At the MACE-MPA-0 (machine-learned potential) level, monoclinic CdMgZnSSe₂ (space group Cc, no. 9) (-1.5% uniaxial strain along [010]) shows a mean atomic volume of 25 A^3/atom. At the HSE06 level, monoclinic BaN₂ (space group C2/c, no. 15) (on the lattice of RaN2) shows a computed Eg of 0.0 eV. At the rev-vdW-DF2 level, Te2P2Se (space group R-3m) (remark: doubtful: the gap is so narrow that the bands may be inverted) shows an electron band mass of 0.07 m0. At the r2SCAN level, Ta4WC2N3 (space group P3m1) shows a N(E) within ~0.2 eV of EF of 0.256 states/eV per atom. According to PBEsol, monoclinic MgZn₂CdSTe₃ (space group Pm, no. 6) has an electron band mass of 0.11 m0. According to HSEsol+SOC, hexagonal ZrNbAlC (space group P6₃mc, no. 186) has a N(E) within ~0.2 eV of EF of 0.250 states/eV per atom. According to rSCAN, cubic FeV (space group Pm3̄m, no. 221) (remark: doubtful) has a net magnetization of 0.4 Bohr magnetons per atom. Experiment gives FeV (Pm-3m) a saturation moment per atom of 0.41 μB (saturation magnetisation). At the HSE06 level, rhombohedral NbMo₄ (space group R3̄m, no. 166) shows a formation energy per atom of -0.1 eV atom⁻¹. At the HSE06 level, cubic BeNbOsGa (space group F4̄3m, no. 216) shows a formation energy per atom of -0.3 eV atom⁻¹. At the LDA level, monoclinic InAsS (space group P2₁/m, no. 11) shows an arithmetic mean of the Voigt and Reuss shear moduli of 34.44 GPa, a Young's modulus E in the Hill approximation of 88.27 GPa, a VRH Poisson's ratio of 0.281, a longitudinal wave velocity of the polycrystalline aggregate of 4.370 km/s, an aggregate shear-wave velocity VS of 2.410 km/s and a θD^el of 291.2 K. At the r2SCAN level, AgPbTeF (space group P4/nmm) (at 6 GPa) shows a total (electronic + ionic) dielectric constant of 40. At the evGW0@PBEsol level, rhombohedral CsInO₂ (space group R3̄m, no. 166) shows a computed Eg of 3.5 eV. At the BEEF-vdW level, trigonal BaCaZn₂In₂ (space group P3̄m1, no. 164) shows a formation energy per atom of -0.4 eV atom⁻¹. According to r²SCAN+SOC, rhombohedral CaPtAuIn (space group R3m, no. 160) has a N(E) within ~0.2 eV of EF of 0.405 states/eV per atom and an average electron speed at the Fermi level of 7.778 10⁵ m/s. At the HSE06 level, orthorhombic Zr₂RhP (space group Amm2, no. 38) (on the lattice of Zr2NiP) shows a N(E) within ~0.2 eV of EF of 0.578 states/eV per atom and an average electron speed at the Fermi level of 4.350 10⁵ m/s. According to TM, cubic MgYAgCu (space group F4̄3m, no. 216) has a N(E) within ~0.2 eV of EF of 0.770 states/eV per atom and an average electron speed at the Fermi level of 4.736 10⁵ m/s. According to PBEsol, trigonal In₂GaP₂Sb (space group P3m1, no. 156) has a mean atomic volume of 26 A^3/atom. According to r2SCAN, monoclinic Mg₂Cd (space group C2/c, no. 15) has a formation energy per atom of -0.1 eV atom⁻¹. At the HISS level, trigonal LaMgAg₂In₂ (space group P3̄m1, no. 164) (on the lattice of SrMgAg2In2) shows a N(E) within ~0.2 eV of EF of 0.505 states/eV per atom. According to GFN1-xTB (tight binding), 3R-WS2 (space group R3m) (remark: doubtful: it relaxed to a cell whose proportions differ from the given one's by over 8%; without LO-TO splitting) has a highest optical phonon frequency at Γ of 445 cm-1. Experiment gives WS2 (P63/mmc) a highest zone-centre phonon of 438 cm⁻¹ (at 300 K, by infrared reflectance, on a pressed pellet). At the r2SCAN level, tetragonal MgCdCu₂ (space group I4/mmm, no. 139) (on the lattice of MgAgCu2) shows a N(E) within ~0.2 eV of EF of 0.280 states/eV per atom, an average electron speed at the Fermi level of 11.10 10⁵ m/s, a direction-averaged ωp of 8.284 eV, an in-plane Drude plasma frequency of 8.285 eV, a Drude ħω_p (c-axis component) of 8.283 eV and a ⟨ρλ⟩ (orientational average) of 8.661 10⁻¹⁶ Ω m². According to HSE06, monoclinic LaYTa₂O₈ (space group P2, no. 3) (+1.2% biaxial strain in the (001) plane) has a computed Eg of 5.6 eV. At the AM05 level, GeO2 (space group Pna21) (remark: without LO-TO splitting) shows a highest optical phonon frequency at Γ of 862 cm-1. When GeO2 (rutile, P42/mnm) is measured, the highest zone-centre phonon is 870 cm⁻¹ (single crystal, nonpolarized backscattering Raman). According to HSE06, tetragonal Sc₂RuNi (space group P4/mmm, no. 123) (at 10 GPa) has a N(E) within ~0.2 eV of EF of 0.287 states/eV per atom.